DFT results

GFN1-xTB (tight binding) run on TiS2 [P-3m1, No. 164], biaxially strained by +1.2% in the (0001) plane (remark: doubtful: it relaxed to a cell whose proportions differ from the given one's by over 8%) finished: volume = 17.6 Å³ per atom [observed: unstrained TiS2 (P-3m1): volume 19.14 Å³/atom (diffraction)]
PET-OMAD-S+D3(BJ) (machine-learned potential) run on In3GaSe2S2 [P3m1], -1.5% biaxial strain in the (0001) plane finished: volume = 24.4 Å³ per atom